{"formula": "trigonal Ge1 Se3 Sn2", "sg": "P-3m1, no. 164", "xc": "GGA-PBEsol", "volume per atom [A^3/atom]": 25}
{"formula": "alpha-V2O5", "sg": "Pmmn", "xc": "GGA-PBE", "volume per atom [A^3/atom]": 13, "experiment": "volume 12.80 Å³/atom (292 K, diffraction)"}
{"formula": "Ti2MoNi", "sg": "Fm-3m", "xc": "GGA-PBEsol", "volume per atom [A^3/atom]": 14}
{"formula": "corundum-type In2O3", "sg": "R-3c, no. 167", "case": "+1% biaxial strain in the (11-20) plane", "xc": "PET-OMat-S+D3(BJ) (machine-learned potential)", "volume per atom [A^3/atom]": 13, "experiment": "unstrained In2O3 (R-3c): volume 12.61 Å³/atom (diffraction)"}
{"formula": "monoclinic Hf2 Si10 W3", "sg": "C2/m, no. 12", "xc": "GGA-PBEsol", "volume per atom [A^3/atom]": 14}
{"formula": "ScAl2BN4", "sg": "Pm", "xc": "GGA-PBE", "volume per atom [A^3/atom]": 10}
{"formula": "Cd4SeTe3", "sg": "P3m1", "case": "-1% biaxial strain in the (0001) plane", "xc": "GGA-PBE", "volume per atom [A^3/atom]": 35}
{"formula": "monoclinic Ag1 Cu2 Pd3 Sn2", "sg": "Pm, no. 6", "case": "-0.8% biaxial strain in the (001) plane", "xc": "GGA-PBE", "volume per atom [A^3/atom]": 16}